DFT results

When trigonal Pb₃HfTi₂O₉ [#164] ((101̄0)-plane biaxial strain: -3%) is calculated with HSEsol, the calculated minimum vertical band gap is 3.245 eV. We ran HSEsol on Ta2O5 [Cmmm] (started as Cmmm) and found that its calculated minimum vertical band gap is 4.064 eV. Experiment gives Ta2O5 (Amm2) a band gap of 4.0 eV (powder, diffuse reflectance).